GGA-PBEsol predicts that ZrMoN2 (C2/m) (under biaxial strain of -1.6% in the (001) plane) has a length of lattice vector a of 14.99 Å, a lattice parameter b of 2.975 Å, a c lattice constant of 5.794 Å, a ρ of 8.300 g cm⁻³, a mean nearest-neighbour (NN) spacing of 2.169 Å and a smallest first-neighbour distance of molybdenum of 2.120 Å.
GFN1-xTB (tight binding) predicts that ordered Ga0.875Al0.125As (Cm) (under biaxial strain of -2% in the (100) plane) has an atomic volume of 23.1 Å³/atom.
GGA-PBE gives Mg2CdZn3O6 (P3m1) (under biaxial strain of +3% in the (0001) plane) a length of lattice vector a of 3.441 Å, a c lattice constant of 15.66 Å, a ρ of 4.686 g cm⁻³, a mean nearest-neighbour (NN) spacing of 2.022 Å, a smallest first-neighbour distance of cadmium of 2.165 Å and a distance from Cd to its farthest first-shell neighbor of 2.289 Å.
PBE+D4 predicts that ordered Mg0.25Cd0.25Zn0.5O (P3m1) (+2.25% biaxial strain parallel to (0001), zero out-of-plane strain) has a calculated Eg (direct) of 0.236 eV.
GGA-PBEsol predicts that KScTi2O6 (I-42m) has an atomic volume of 10.9 Å³/atom.
GLLB-SC gives BaPbO3 (Imma) (-1.5% uniaxial strain along [100]) (remark: doubtful: the differences between the cells may be largely numerical noise or rounding) a hole effective mass (harmonic mean over directions) of 0.745 m0.
PET-OMat-S (machine-learned potential) gives In2GaAl3As6 (P3m1) a Hill-averaged shear modulus GH of 32.56 GPa, a VRH Young's modulus of 82.35 GPa, a second-order elastic constant C11 of 104.3 GPa, a second-order elastic constant C12 of 40.85 GPa, a second-order elastic constant C13 of 28.09 GPa and a second-order elastic constant C33 of 122.7 GPa.
GLLB-SC predicts that ScAl3O6 (P-3m1) (-3% biaxial strain parallel to (0001), zero out-of-plane strain) has a calculated energy gap of 7.03 eV.
SevenNet-0+D3(BJ) (machine-learned potential) predicts that CdTaSbO6 (F-43m) has an atomic volume of 13.5 Å³/atom.
rev-vdW-DF2 gives GaBP2 (P-6m2) a length of lattice vector a of 3.617 Å, a c lattice constant of 7.215 Å, a ρ of 2.894 g cm⁻³ and a mean nearest-neighbour (NN) spacing of 2.088 Å.
GGA-PBE gives a sheet of SnGeSb4Te8 (+4% biaxial strain in its plane) an ionization potential of 4.90 eV.
PBEsol+D3(BJ) predicts that AgCd2CCl (P4/mmm) (+1.5% shear strain between [100] and [001]) has a strain energy per atom of 0.268 meV/atom and a τ_shear of 0.342 GPa.
optB88-vdW gives HfSiC2 (P3m1) (remark: doubtful: it includes the strain energy of another functional's geometry) a formation energy of -0.21 eV/atom.
CHGNet 0.3.0 (machine-learned potential) predicts that CaCu5-type LaNi5 (P6/mmm) (+1% biaxial strain parallel to (0001), zero out-of-plane strain) has a strain energy per atom of 2.888 meV/atom and a mean in-plane normal stress in the tension-positive convention of 3.053 GPa.
DFT-LDA predicts that In2AlP2As (Cm) (uniaxial strain ∥ [010]: +2%) has an atomic volume of 24.3 Å³/atom.
GGA-PBEsol predicts that Ti2Nb3CrN6 (P3m1) (uniaxial strain ∥ [11-20]: +2%) has an atomic volume of 9.8 Å³/atom.
PBE+U predicts that Tl2InCrF6 (Fm-3m) has a formation energy of -2.44 eV/atom.
r²SCAN gives an ultrathin sheet of PtSe2 an ionization potential of 5.95 eV.
GGA-PBEsol gives ordered In0.5Ga0.5Sb (R-3m) a formation energy of 0.02 eV/atom.
GGA-PBEsol predicts that SiGe2N4 (P2_1/m) (pressurized to 8 GPa) has a calculated energy gap of 3.27 eV.
MACE-MPA-0 (machine-learned potential) predicts that Sr2RuZrO6 (I4/m) has a lowest optical-branch frequency at the BZ center (negative for an imaginary mode) of -44.49 cm-1.
PET-OMat-S+D3(BJ) (machine-learned potential) gives Ta2O5 (Cmmm) an atomic volume of 14.0 Å³/atom. Measurements on Ta2O5 (Pmmm) find a volume of 12.73 Å³/atom (diffraction).
GGA-PBEsol predicts that Cd4Se3Te (Pmm2) has a ρ of 5.701 g cm⁻³, a mean nearest-neighbour (NN) spacing of 2.659 Å, a length of lattice vector a of 4.383 Å, a lattice parameter b of 8.766 Å, a c lattice constant of 6.172 Å and a mean distance between the cadmium site and the 4 closest atoms of 2.682 Å.
PBE+D3(BJ) gives β-NaS (P6_3/mmc) (under biaxial strain of +3% in the (0001) plane) a strain energy per atom of 8.177 meV/atom and a mean in-plane normal stress in the tension-positive convention of 2.159 GPa.